Within MACE-MPA-0 (machine-learned potential), hexagonal NZr3 in P6_322, no. 182 is found to have a formation enthalpy of -0.94 eV atom⁻¹.
cubic GaGeRu2 in Fm-3m, no. 225 was studied in revTPSS, where its formation enthalpy equals -0.42 eV atom⁻¹.
monoclinic CdCu2GeSe2Te2 in C2, no. 5 was studied in optPBE-vdW, where its formation enthalpy equals -0.24 eV atom⁻¹.
monoclinic HfMgN4TiZn in P2/m, no. 10 was studied in RPA@r2SCAN, where its formation enthalpy equals -1.21 eV atom⁻¹.
Within PBEsol, cubic N2RbV in Fd-3m, no. 227 is found to have a formation enthalpy of -0.85 eV atom⁻¹.
tetragonal Au4GeMg2Zr in P4/mmm, no. 123 was studied in r2SCAN+SOC, where its formation enthalpy equals -0.41 eV atom⁻¹.
Within LDA, gamma-silicon nitride in Fd-3m, no. 227 is found to have a formation enthalpy of -1.44 eV atom⁻¹. When it is measured, the formation enthalpy is -776 kJ/mol (powder, oxide melt drop solution calorimetry).
Within PET-OMat-S (machine-learned potential), tetragonal Ga2InPSb2 in I-4m2, no. 119 is found to have a formation enthalpy of -0.13 eV atom⁻¹.